Calculated properties

Formula & Symmetry & System & measured & Theory & Result \\
\hline
4H-Ag & P6$_{3}$/mmc, no. 194 & pressure: 2.5 GPa & Ag (Fm-3m) at ambient pressure: density = 10.5 g/cm³ (bulk); Ag (P63/mmc) at ambient pressure: a = 2.886, c = 10 Å (diffraction) & DFT (PBEsol) & lattice parameter a 2.853 Å; c 9.281 Å; mass density 10.95 g/cc; nearest-neighbor distance averaged over all atoms 2.846 Å; shortest Ag–X distance (X in the first shell) 2.846 Å; maximum distance from Ag to its first-shell neighbors 2.853 Å \\
white tin (Sn) & - & - & a = 5.82, c = 3.16 Å (white tin (tetragonal)), density = 7.31 g/cm³ (white, tetragonal, 298 K) & DFT (PBEsol) & lattice parameter a 5.828 Å; c 3.162 Å; mass density 7.340 g/cc; nearest-neighbor distance averaged over all atoms 3.019 Å; shortest Sn–X distance (X in the first shell) 3.019 Å; maximum distance from Sn to its first-shell neighbors 3.162 Å \\
InGaAlP3 & P3m1 & +0.8% uniaxial strain along [0001] & - & DFT (PBEsol) & lattice parameter a 3.945 Å; c 9.801 Å; mass density 3.827 g/cc; nearest-neighbor distance averaged over all atoms 2.393 Å; shortest Ga–X distance (X in the first shell) 2.374 Å; maximum distance from Ga to its first-shell neighbors 2.402 Å \\
B2NP & P-4m2 & +0.5% uniaxial strain along [001] & - & DFT (r2SCAN) & lattice parameter a 2.899 Å; c 4.157 Å; mass density 3.166 g/cc; nearest-neighbor distance averaged over all atoms 1.739 Å; shortest N–X distance (X in the first shell) 1.689 Å; maximum distance from N to its first-shell neighbors 1.689 Å \\
CaZn$_{2}$Sb$_{2}$ & P$\bar{3}$m1, no. 164 & -1% biaxial strain parallel to (0001) & unstrained CaZn2Sb2 (trigonal CaAl2Si2 type, P-3m1): a = 4.434, c = 7.449 Å (173 K, single crystal x-ray diffraction) & DFT (r2SCAN) & lattice parameter a 4.396 Å; c 7.509 Å; mass density 5.474 g/cc; nearest-neighbor distance averaged over all atoms 2.777 Å; shortest Zn–X distance (X in the first shell) 2.672 Å; maximum distance from Zn to its first-shell neighbors 2.787 Å \\
MgO & Fm-3m & at 3 GPa & MgO (periclase, Fm-3m) at ambient pressure: density = 3.6 g/cm³ (298 K); MgO (rocksalt, Fm-3m) at ambient pressure: a = 4.214 Å (single crystal, XRD 002 reflection) & DFT (PBEsol) & lattice parameter a 4.185 Å; mass density 3.651 g/cc; nearest-neighbor distance averaged over all atoms 2.093 Å; shortest Mg–X distance (X in the first shell) 2.093 Å; maximum distance from Mg to its first-shell neighbors 2.093 Å; volume strain ε$_{V}$ -1.808 % \\
NaSbF$_{6}$ & Fm$\bar{3}$m, no. 225 & pressure: 6 GPa & NaSbF6 (cubic, Fm-3m) at ambient pressure: a = 8.201 Å (single crystal) & DFT (r2SCAN) & lattice parameter a 7.921 Å; mass density 3.458 g/cc; nearest-neighbor distance averaged over all atoms 1.900 Å; shortest F–X distance (X in the first shell) 1.873 Å; maximum distance from F to its first-shell neighbors 1.873 Å; volume strain ε$_{V}$ -12.28 % \\
zinc-blende CdS & F$\bar{4}$3m, no. 216 & - & a = 5.83 Å (zincblende, 300 K), density = 4.83 g/cm³ (cubic, 298 K) & DFT (PBEsol) & lattice parameter a 5.835 Å; mass density 4.831 g/cc; nearest-neighbor distance averaged over all atoms 2.526 Å \\
C & R$\bar{3}$m, no. 166 & - & C (hexagonal, P63/mmc): density = 2.25 g/cm³ (293 K) & rev-vdW-DF2 & lattice parameter a 2.465 Å; c 20.43 Å; mass density 2.227 g/cc; nearest-neighbor distance averaged over all atoms 1.423 Å; shortest C–X distance (X in the first shell) 1.423 Å; maximum distance from C to its first-shell neighbors 1.423 Å \\
TlBiSe$_{2}$ & C2/m, no. 12 & - & - & DFT (PBEsol) & lattice parameter a 7.345 Å; b 4.242 Å; c 7.784 Å; mass density 8.244 g/cc; nearest-neighbor distance averaged over all atoms 3.011 Å; average bond length from Se to its 6 closest atoms 3.071 Å \\
KO$_{3}$Br & R3m, no. 160 & +2.4% biaxial strain parallel to (0001) & unstrained KO3Br (G0_7 type, R3m): a = 6.02, c = 8.16 Å; unstrained KO3Br (hexagonal, R3m): density = 3.27 g/cm³ (298 K) & DFT (r2SCAN) & lattice parameter a 6.098 Å; mass density 3.246 g/cc; nearest-neighbor distance averaged over all atoms 1.923 Å; shortest K–X distance (X in the first shell) 2.919 Å; maximum distance from K to its first-shell neighbors 3.103 Å; strain perpendicular to the (0001) plane -2.885 % \\
otavite (CdCO$_{3}$) & - & - & a = 4.92, c = 16.295 Å (powder XRD), density = 5.03 g/cm³ (otavite) & DFT (PBEsol) & lattice parameter a 4.960 Å; c 16.18 Å; mass density 4.984 g/cc; nearest-neighbor distance averaged over all atoms 1.495 Å; shortest Cd–X distance (X in the first shell) 2.296 Å; maximum distance from Cd to its first-shell neighbors 2.296 Å \\